Simulation summary

Ti4Al2CN [P-31m]
functional: PET-OMAD-S (machine-learned potential)
cell volume per atom: 13.2 Å^3/atom

Ag₅Ni₄ [I4/mmm]
functional: r²SCAN
cell volume per atom: 14.3 Å^3/atom

LaAu4Ga3 [P4/mmm]
functional: HISS
B_0: 101 GPa

Ta₁₆AgAu [C2/m]
functional: HSE06
calculated VBM–CBM gap: 0.00 eV

MnCo₃Fe₂Ni₂ [P4̄m2]
functional: PET-OMat-S (machine-learned potential)
remark: not the ground state
lowest q = 0 optical phonon frequency ν_opt (minus sign if imaginary): 128.4 cm⁻¹

Hf₃SnC₂ MAX phase
functional: BEEF-vdW
cell volume per atom: 15.9 Å^3/atom

CaMg₃La₂Ir₄ [C222]
functional: HSE06
calculated VBM–CBM gap: 0.00 eV

BeGa₂Te₄ [I4̄], +1% equibiaxial strain in (001)
functional: PET-OMat-S (machine-learned potential)
cell volume per atom: 29.8 Å^3/atom

ScNbO4 [Cmmm]
functional: r²SCAN
lowest q = 0 optical phonon frequency ν_opt (minus sign if imaginary): -126.6 cm⁻¹

ordered Ge₀.₁₂₅Si₀.₈₇₅ [Cm], +1.6% equibiaxial strain in (010)
functional: GFN1-xTB (tight binding)
remark: doubtful
effective mass of electrons: 0.34 m0

ordered Ba₀.₅Ca₁.₅Rh₃Cu [R3m], -2.4% uniaxial deformation along [0001]
functional: PBEsol
density of states N(E) averaged over approximately E_F ± 0.4 eV: 0.915 states/eV per atom
energy difference ΔE with respect to the unstrained lattice: 4.418 meV atom⁻¹
stress along the uniaxial loading direction (positive for tension): -3.480 GPa

Pb₄SnSe₃Te₂ [R3̄m]
functional: optB88-vdW
remark: doubtful: it includes the strain energy of another functional's geometry
ΔE_f: -0.51 eV/atom

Ti₂N₂S [Cmc2₁], +2% uniaxial deformation along [001]
functional: PBEsol
lowest q = 0 optical phonon frequency ν_opt (minus sign if imaginary): 62.65 cm⁻¹
⟨ε_∞⟩: 7.984
long-wavelength refractive index n_∞ averaged over polarisation directions: 2.826

caesium hexafluoroiridate(IV) (Cs₂IrF₆) [Fm3̄m], +1% equibiaxial strain in (111)
functional: PBEsol
total magnetic moment per atom: 0.11 μ_B/atom

CdClI [P1̄], ordered, space group Cm, 58% unlike pairs
functional: r2SCAN+D3(BJ)
cell volume per atom: 31.6 Å^3/atom

Ti₃Ru [Fm3̄m], pressure: 7.5 GPa
functional: PBEsol
density of states N(E) averaged over approximately E_F ± 0.2 eV: 1.672 states/eV per atom
average v_F: 3.283 10⁵ m/s
largest on-site spin moment: 0.000 Bohr magnetons
spin polarisation in the vicinity of the Fermi level: -4.69 %

Ti₄AlGeC₂ [P6̄m2]
functional: LAK
cell volume per atom: 13.9 Å^3/atom

MnCoGa [I4mm]
functional: WC
density of states N(E) averaged over approximately E_F ± 0.2 eV: 0.981 states/eV per atom
average v_F: 2.323 10⁵ m/s
spin polarisation in the vicinity of the Fermi level: -47.21 %
largest on-site spin moment: 2.844 Bohr magnetons

MgCdB4 [Pmma]
functional: r2SCAN-L
density of states N(E) averaged over approximately E_F ± 0.4 eV: 0.227 states/eV per atom

Pd₄In₃ [I4/mmm]
functional: MACE-MPA-0 (machine-learned potential)
elastic stiffness c44: 33.12 GPa
ν_H: 0.406

rock-salt zinc monoselenide, pressure: 8 GPa
functional: MS-PBEl
calculated VBM–CBM gap: 0.00 eV
lab value: ZnSe (F-43m) at ambient pressure: band gap 2.67 eV (300 K, direct)

ZrIrCo₄ [F4̄3m], +1.5% strain along the [001] axis, no transverse cell relaxation
functional: BLYP
density of states N(E) averaged over approximately E_F ± 0.2 eV: 1.272 states/eV per atom
spin polarisation in the vicinity of the Fermi level: -65.45 %
largest on-site spin moment: 1.437 Bohr magnetons

r-BN [R3m], at 1.5 GPa
functional: optB88-vdW
cell volume per atom: 8.6 Å^3/atom
lab value: BN (F-43m) at ambient pressure: volume 5.91 Å³/atom (diffraction)

V2MoO8 [C2]
functional: MACE-MPA-0 (machine-learned potential)
cell volume per atom: 14.2 Å^3/atom
lab value: V2MoO8 (Cmm2): volume 13.18 Å³/atom (diffraction)

SrNiCuAu [Pm], biaxially strained by +1% in the (100) plane, cell otherwise fixed
functional: r²SCAN
average nearest-neighbor distance ⟨d_NN⟩: 2.588 Å
shortest Au–neighbor distance in the first coordination shell: 2.503 Å
largest Au–ligand distance in the first coordination shell: 3.343 Å

TiVO₃ [Pm3̄m]
functional: r²SCAN
remark: not the ground state
total magnetic moment per atom: 0.60 μ_B/atom

Tl₆WO₁₂ [R3̄], sheared by +6.75% between the [112̄0] and [0001] axes
functional: revPBE0
E_onset (α = 10 μm⁻¹): 3.389 eV
reflectance at 589 nm: 18.28 %
589 nm refractive index: 2.493
k (589 nm): 0.002
193 nm refractive index: 1.913
k (193 nm): 1.300

Sc₄PtNi₂Sn [R3̄m]
functional: vdW-DF-cx
ΔE_f: -0.72 eV/atom

Ti₆CuTeSe [P6̄]
functional: HSE06
cell volume per atom: 16.5 Å^3/atom

YAg [Cmcm]
functional: HSE06
polycrystalline shear wave velocity: 1.514 km s⁻¹
θ_D from the mean sound velocity: 174.3 K

1T-PtS2 [P-3m1], +6.75% shear strain between [11-20] and [0001]
functional: optB86b-vdW
remark: doubtful
harmonic mean of the directional hole effective masses: 0.500 m0

K₄LiCuAsP [Cm]
functional: HSE06
calculated E_g (direct): 1.893 eV